Calculated properties

Crystal	Symmetry	Case	Theory	Remark	Result	lab value
Na2TiTeO6	R3	-	RPA@r2SCAN	-	formation energy per atom -2.12 eV/atom	-
Ba4PdZn3	Pmm2	Hg substituting for Zn (site 3 of 3), 1 in 12	PET-OMat-S (machine-learned potential)	-	substitution energy E_sub -0.57 eV	-
ScNbRuRh	F-43m	(110) surface, 13.4 Å slab	vdW-DF-cx	doubtful: it includes the strain energy of another functional's geometry	surface energy per unit area 2.11 J m-2	-
MgZn3Se4	P-43m	P at the Se position, site fraction 1/16	DFT-LDA	doubtful: it includes the strain energy of another functional's geometry	substitution energy E_sub 2.11 eV	-
Cu2ZnSnS4	Pmc21	-	DFT (r2SCAN)	-	formation energy per atom -0.54 eV/atom	Cu2ZnSnS4 (I-4): formation enthalpy = -468 kJ/mol (at 298 K, by reaction calorimetry from simple sulphides)
CoPt5	-	(110) film, about 8 Å thick ({100} on the underlying cubic axes)	DFT-LDA	-	electronic density of states near the Fermi level (within about 0.2 eV) 1.439 states/eV per atom; spin polarisation near the Fermi level -9.73 %; maximum atom-resolved spin moment 1.938 Bohr magnetons	-
MgNi2Al	Fm-3m	-	DFT (PBEsol)	-	electronic density of states near the Fermi level (within about 0.4 eV) 0.553 states/eV per atom	-
monoclinic fergusonite LuNbO4	-	Bi at the Nb position, site fraction 1/4	r2SCAN+D3(BJ)-ATM	-	calculated largest spacing between adjacent energy levels near the Fermi level 2.470 eV; calculated highest occupied to lowest unoccupied eigenvalue gap 2.470 eV	-
MgLi2SiS4	I-42m	-	DFT-LDA	-	calculated band gap E_g 3.05 eV	-
Ti3Ir2Si3	Cmcm	-	DFT (PBEsol)	-	electronic density of states near the Fermi level (within about 0.4 eV) 0.656 states/eV per atom	-
InAl4As3Sb2	C2	(100) surface, 4.7 Å film	hybrid DFT (HSE06)	-	EA 4.65 eV	-
Hf3VN	Cmcm	-	PBEsol+DMFT	-	calculated band gap E_g 0.00 eV	-